DFT results

HSE06+D3(BJ) predicts that Bi3SbS4Br4 [P1] (-1.2% biaxial strain in the (100) plane) has a lowest optical phonon at the zone centre (negative if imaginary) of 36.34 cm⁻¹. r2SCAN meta-GGA predicts that Cr3N2 [R-3m, no. 166] has a lattice constant a of 2.651 Å, a lattice constant c of 21.49 Å, a density of 7.005 g/cm³, a mean distance to the nearest neighbour of 1.968 Å, a shortest distance from N to its first shell of neighbours of 1.954 Å and a longest distance from N to its first shell of neighbours of 2.023 Å. GGA-PBEsol predicts that BiNbO4 [Cmc21] (+1.5% uniaxial strain along [010]) has a volume of 13.9 Å³/atom. In experiments on unstrained BiNbO4 (P-1), the volume is 13.55 Å³/atom (diffraction). HSE06 hybrid DFT predicts that purple plague (Al2Au) [Fm-3m, no. 225] (biaxially strained by -1.5% in the (111) plane) has a calculated band gap of 0.00 eV. In the lab, unstrained Al2Au (Fm-3m) shows a band gap of 0 eV (a metal, no gap). DFT-LDA gives ZnAlBO4 [I-4] (+1.6% biaxial strain in the (001) plane, other dimensions held) an energy relative to the unstrained cell of 5.628 meV/atom and a mean in-plane stress, positive in tension of 5.559 GPa. HSE06 hybrid DFT predicts that CuPd2Sn4 [R-3m, no. 166] (biaxially strained by -1.6% in the (10-10) plane) has a volume of 20.5 Å³/atom. GGA-PBEsol predicts that MgSn5Te6 [C2/m, no. 12] has a volume of 30.3 Å³/atom. r2SCAN meta-GGA predicts that Al5Sn [Cmmm, no. 65] has a volume of 17.8 Å³/atom.